DFT results

Fe3LaO4 (space group Pm-3n), with the lattice vectors of LaAg3O4 by r2SCAN -> ⟨d_NN⟩ 2.223 Å, mean distance between the iron site and the 4 closest atoms 2.162 Å
3R-GaSe by HSE06+D3 -> calculated band gap E_g 1.89 eV; vs measured: band gap 2.0 eV
Fe3Pd (space group P2/m) by PET-OMat-S (machine-learned potential) -> volume 12.9 Å^3/atom; vs measured: Fe3Pd (Pm-3m): volume 13.91 Å³/atom (diffraction)
InPd4Cu (space group Cmmm) by PET-OMat-S (machine-learned potential) -> Voigt–Reuss–Hill shear modulus 47.13 GPa, Hill-averaged Young's modulus 127.5 GPa, Poisson's ratio (Voigt–Reuss–Hill average) 0.353, aggregate compressional wave velocity V_P 4.392 km/s, transverse wave speed c_T in a polycrystalline solid 2.093 km/s, θ_D^el 280.9 K